First-principles data

orthorhombic Cu2CdSiS4 (Pmn21)
functional: r2SCAN+D3
calculated minimum direct energy gap: 1.51 eV
experiment: band gap = 2.45 eV (orthorhombic)

B2 ZrCo (Pm-3m)
functional: HSEsol
enthalpy of formation: -0.41 eV/atom
experiment: formation enthalpy = -71.6 kJ/mol (298 K, direct synthesis calorimetry)

defect chalcopyrite ZnGa2S4 (I-4)
functional: vdW-DF3-opt2
volume: 20.7 Å³ per atom

K4Si23 clathrate
functional: r2SCAN meta-GGA
longitudinal acoustic velocity (v_L): 8.10 km s⁻¹
S-wave velocity V_S: 4.95 km s⁻¹
θ_Debye: 597 K
experiment: Debye temperature = 577 K (type-I clathrate)